Sn2GeSi (P-4m2), at 2 GPa by GFN1-xTB (tight binding) → V/N 27.2 Å^3/atom
Zn₃CuTe₄ (P4̄3m) by PBEsol → vt (polycrystal) 1.670 km s⁻¹, Debye temperature ΘD from the average sound velocity 186.9 K
Cr₃N₂ (R3̄m) by RPA@PBEsol (remark: doubtful: it includes the strain energy of another functional's geometry) → formation energy -0.30 eV/atom
NbTa2C2 (R-3m) by PBEsol+DMFT → computed bandgap 0.00 eV
Ga₂Mn (P4/mmm) by rSCAN → DOS within ~0.2 eV of EF 0.390 states/eV per atom, average electron speed at the Fermi level 6.127 10⁵ m/s, DOS spin polarization near EF -7.01 %, maximum local spin moment 2.395 Bohr magnetons
FrGaO2 (I-42d), -2.4% biaxial strain in the (001) plane by r2SCAN → V/N 18.3 Å^3/atom
alpha-CaF₂ by PET-MAD-S 1.6 (machine-learned potential) → formation energy -4.27 eV/atom [observed: formation enthalpy -1219.6 kJ/mol (fluorite, 298 K)]
Sr2ZrAlO6 (Fm-3m) by WC → computed bandgap 0.00 eV
Ga2TeSe (P-6m2), -2.4% uniaxial strain along [11-20] by r²SCAN+D3(BJ) → computed bandgap 0.83 eV [observed: GaTe0.5Se0.5 (alloy, monoclinic, C2/m): band gap 1.8 eV (nanostructure, photoluminescence)]
MnNi2 (Fd-3m) by r²SCAN+rVV10 (remark: not the ground state) → V/N 11.9 Å^3/atom
Cu by r²SCAN+D3(BJ)-ATM → V/N 11.3 Å^3/atom [observed: volume 11.49 Å³/atom (180 K, diffraction)]
Zn2GaNO2 (Cmc21) by r2SCAN → electron band mass 0.18 mₑ
RhTi₃ (Fm3̄m) by r2SCAN (remark: not the ground state; doubtful: the cells may be in different spin or electronic states, so their differences needn't come from the stated change) → density 6.499 g cm⁻³, average nearest-neighbor distance 2.735 Å, a 6.316 Å, mean distance between the rhodium site and the 8 closest atoms 2.735 Å
SrBaICl₃ (R3m) by PBEsol → lowest optical-branch frequency at the BZ center (negative for an imaginary mode) 43.36 cm-1, mean electronic dielectric constant ε∞ 3.204, directionally averaged long-wavelength refractive index 1.790, birefringence Δn (ne − no) -0.007
hexagonal perovskite Nb₄Ba₅O₁₅ by PBEsol+U → computed direct band gap 2.783 eV [observed: smallest direct gap 3.9 eV (powder, diffuse reflectance)]
Zn₂AuHf (Fm3̄m) by WC → formation energy -0.24 eV/atom
AuZrGe₂ (P4/nmm) by rev-vdW-DF2 → formation energy -0.44 eV/atom
ZrSc₂CaO₆ (R3), pressurized to 5 GPa by PBEsol → lowest optical-branch frequency at the BZ center (negative for an imaginary mode) 181.0 cm-1, mean electronic dielectric constant ε∞ 4.578, directionally averaged long-wavelength refractive index 2.140, birefringence Δn (ne − no) -0.079
Ca2HfVSb4 (P2/m), on the lattice of Ca2HfZrSb4 by PBEsol → DOS within ~0.2 eV of EF 0.590 states/eV per atom, DOS spin polarization near EF 60.57 %, maximum local spin moment 1.805 Bohr magnetons
Rb₃CsS₂ (P4̄m2) by HSEsol → C13 11.16 GPa, C33 31.09 GPa, C44 6.16 GPa, ν_VRH 0.315, longitudinal sound velocity vl (polycrystalline) 2.945 km s⁻¹, vt (polycrystal) 1.531 km s⁻¹
TaNbO2Br4I2 (Cm) by r²SCAN+D3(BJ) (remark: doubtful) → electron band mass 4.58 mₑ
CaSnSeO6 (P312) by LDA → harmonic mean of the directional hole effective masses 3.470 mₑ, shear modulus (VRH average) 58.66 GPa, E_VRH 151.2 GPa, C11 270.6 GPa, C12 132.0 GPa
InCdPSe (R3m) by LDA → computed bandgap 0.43 eV
NaCsO₂Cl (Cm) by r2SCAN (remark: without LO-TO splitting) → highest phonon wavenumber at q = 0 (without LO–TO splitting) 1192 cm-1